PBE+rVV10L predicts that Co2FeAl in Fm-3m (+0.5% uniaxial strain along [001]) (remark: doubtful) has an electronic DOS in a window of about ±0.2 eV centered on the Fermi energy of 0.255 states/eV per atom and a degree of spin polarisation around EF of 69.44 %.
CHGNet 0.3.0 (machine-learned potential) predicts that tetragonal cadmium copper oxide CdCuO2 in P4/mmm has a bulk modulus of 137 GPa.
PBE+D3(BJ) predicts that rhombohedral PbSiP2 in R3m (at 4 GPa) (remark: doubtful: the k-mesh, or the interpolation on it, may be too coarse) has a lattice parameter a of 3.599 Å, a unit cell dimension c of 24.25 Å, a theoretical density of 5.444 g/cc, a mean nearest-neighbor separation of 2.323 Å, a shortest Pb–X distance (X in the first shell) of 2.632 Å and a largest Pb–ligand distance in the first coordination shell of 2.632 Å.
DFT (PBEsol) predicts that ThSbTe in P4/nmm (+1.5% biaxial strain in the (001) plane, other dimensions held) has an electronic DOS in a window of about ±0.2 eV centered on the Fermi energy of 0.478 states/eV per atom, an elastic strain energy of 7.349 meV per atom and a mean in-plane stress (negative in compression) of 2.581 GPa.
DFT (PBEsol) gives rhombohedral MgGeN2 in R3m (remark: without LO-TO splitting) a maximum zone-center phonon frequency (no LO-TO splitting) of 820 1/cm.
PET-OMat-S (machine-learned potential) predicts that trigonal Co-Ag-Au compound Co5Ag6Au in P3m1 has a volume of 15.1 Å³/atom.
DFT (PBEsol) gives trigonal ordered Hg0.5Zn0.5S in P3m1 an enthalpy of formation of -0.49 eV/atom.
PET-OMat-S+D3(BJ) (machine-learned potential) gives rhombohedral TiSiC2 in R3m an enthalpy of formation of -0.07 eV/atom.
PET-OMAD-S (machine-learned potential) gives trigonal HfNbCN in P3m1 (remark: without LO-TO splitting) a maximum zone-center phonon frequency (no LO-TO splitting) of 657 1/cm.
rSCAN predicts that tetragonal Hf3Si5C8 in P-4 has an enthalpy of formation of -0.19 eV/atom.
TPSS predicts that hexagonal hafnium zirconium molybdenum nitride Hf2ZrMoN4 in P-6m2 (P-6m2 order with 14% unlike pairs) (remark: doubtful: it includes the strain energy of another functional's geometry) has an enthalpy of formation of -1.15 eV/atom.
DFT (PBEsol) gives galena (PbS) in Fm-3m (remark: without LO-TO splitting) a maximum zone-center phonon frequency (no LO-TO splitting) of 68 1/cm. As measured, it has a highest zone-centre phonon of 65 cm⁻¹ (at 300 K).
DFT (r2SCAN) gives MgCdSSe in P3m1 (-2.4% biaxial strain in the (10-10) plane, other dimensions held) a static dielectric constant of 7.5.
DFT (PBEsol) predicts that GaAlSb2 in P3m1 has a volume of 29.0 Å³/atom.
rSCAN predicts that L10 NiFe has a calculated Eg of 0.00 eV.
DFT (PBE) predicts that tetragonal HfGeSi4N8 in I-4 (-1.5% biaxial strain in the (001) plane) has a lattice parameter a of 6.666 Å, a unit cell dimension c of 6.836 Å, a theoretical density of 5.199 g/cc, a mean nearest-neighbor separation of 1.772 Å, a shortest Hf–X distance (X in the first shell) of 2.004 Å and a largest Hf–ligand distance in the first coordination shell of 2.004 Å.
DFT (PBE) predicts that tetragonal sodium tin lead iodide Na2SnPbI6 in P4/m has an enthalpy of formation of -0.87 eV/atom.
PW91 predicts that cubic Au-Pd compound AuPd3 in Pm-3m (on the lattice of AuCu3) has a mean Fermi speed of 3.325 10⁵ m/s.
EAM (force field) gives cubic Pt-Au compound Pt3Au in Pm-3m a lowest ω_opt(Γ) (< 0 if imaginary) of 85.78 1/cm.
DFT (PBEsol) gives tetragonal protactinium chloride PaCl4 in I4_1/amd (on the lattice of PaBr4) a total magnetic moment per atom of 0.20 μB per atom.
DFT (PBEsol) predicts that LaCuOSe in P4/nmm (+1% biaxial strain in the (001) plane) has a lattice parameter a of 4.057 Å, a unit cell dimension c of 8.538 Å, a theoretical density of 7.029 g/cc, a mean nearest-neighbor separation of 2.426 Å, a shortest Se–X distance (X in the first shell) of 2.488 Å and a largest Se–ligand distance in the first coordination shell of 2.488 Å. Measurements on unstrained LaCuOSe (P4/nmm) find a = 4.066, c = 8.812 Å.
DFT (PBE) predicts that tetragonal cesium silver bismuth chloride Cs2AgBiCl6 in P4/mmm (at 6 GPa) has an electronic DOS in a window of about ±0.2 eV centered on the Fermi energy of 0.112 states/eV per atom.
DFT (PBEsol) gives monoclinic Sc2GeSiO7 in Cm a theoretical density of 3.838 g/cc, a mean nearest-neighbor separation of 1.752 Å, a lattice parameter a of 6.463 Å, a b of 8.605 Å, a unit cell dimension c of 4.821 Å and a lattice parameter β (conventional cell) of 102.4 °.
DFT (PBEsol) predicts that Sc2InAl2N5 in I4/mmm (+2% uniaxial strain along [001]) has an electron effective mass m* of 0.26 m0.